Calculated properties

1T-tin diselenide, -2.25% uniaxial strain parallel to [1$\bar{1}$00]
functional: PBE+D3(BJ)
volume per atom: 25 A^3/atom
expt.: unstrained SnSe2 (P-3m1): volume 25.64 Å³/atom (diffraction)

SrBaHf2O6 (space group P4/mmm)
functional: PBEsol
lattice parameter a: 4.133 Å
lattice parameter c: 8.266 Å
density: 7.971 g/cc
mean nearest-neighbor separation: 2.229 Å

MoIr (space group R-3m)
functional: PET-OMAD-S (machine-learned potential)
volume per atom: 15 A^3/atom
expt.: MoIr (Pmma): volume 14.64 Å³/atom (diffraction)

PbS, sheet, on the lattice of PbSe
functional: HSE06@PBE
conduction band minimum below the vacuum level: 2.9 eV